Simulation summary

formula	symmetry	system	method	remark	cell volume per atom [Å³ per atom]	measured
Ga4TeSeS2	Fmm2	-1.5% uniaxial strain along [001]	PBEsol	-	22.3	-
α-germanium telluride	R3m	-	SCAN	-	26.3	GeTe (Fm-3m): volume = 27.16 Å³/atom (diffraction)
NaCl-type lithium iodide	-	under an applied pressure of 3 GPa	r2SCAN+SOC	-	24.4	LiI (Fm-3m) at ambient pressure: volume = 27.00 Å³/atom (diffraction)
ZrTi3Si4	Pm	-	PBEsol	-	15.3	-
NiFe2C2	Pnnm	-	PBE	-	8.8	-
ordered Si1.5Ge1.5N4	Pm	-	MACE-MPA-0 (machine-learned potential)	-	11.6	-
cadmium metastannate (CdSnO3)	R32	under biaxial strain of +1.5% in the (11-20) plane	PBE	-	13.5	-
ZrNb2N3	P-3m1	-	PET-OMat-S (machine-learned potential)	-	11.4	-
Mg3Zn2Cd3Te8	Pm	-	PET-OMat-S (machine-learned potential)	-	33.9	-
platinum (Pt)	-	-	LDA	-	14.7	volume = 15.09 Å³/atom (diffraction)
iron (Fe)	I4/mmm	-	MACE-MPA-0 (machine-learned potential)	doubtful	10.3	Fe (Im-3m): volume = 11.70 Å³/atom (8 K, diffraction)
Li9Ge4	P63/mmc	-	PBE	-	15.9	Li9Ge4 (Cmcm): volume = 16.61 Å³/atom (diffraction)
Ba2Hf2N3F3	P-4m2	-	PET-MAD-S 1.6+D3(BJ) (machine-learned potential)	-	15.3	-
TiVSn2S8	C2/m	-	MACE-MPA-0 (machine-learned potential)	-	21.9	-
Zr3Ge3N8	R3	-	r2SCAN+rVV10	-	12.6	-
titanium (Ti)	Fm-3m	-	PBE	-	17.4	Ti (P63/mmc): volume = 17.66 Å³/atom (diffraction)